compound	symmetry	theory	volume [Å³/atom]	measured
monoclinic Sr2AlS3	C2/m	r2SCAN	27.1	-
tetragonal CuWO3	P4mm	r2SCAN	13.5	-
orthorhombic ScNi	Cmcm	r2SCAN	16.3	ScNi (Pm-3m): volume = 15.94 Å³/atom (diffraction)
cubic phosphoric anhydride	I-43m	r2SCAN	17.2	P4O10 (Pnma): volume = 11.69 Å³/atom (diffraction)
tetragonal RbLiSe	P4/nmm	r2SCAN	26.6	-
monoclinic Si3As2S3	C2	r2SCAN+rVV10	21.7	-
tetragonal germanium disulphide	P-42c	HSE06	48.8	GeS2 (I-42d): volume = 22.88 Å³/atom (diffraction)
orthorhombic Ba2CuZrN3	Cmcm	r2SCAN	20.9	-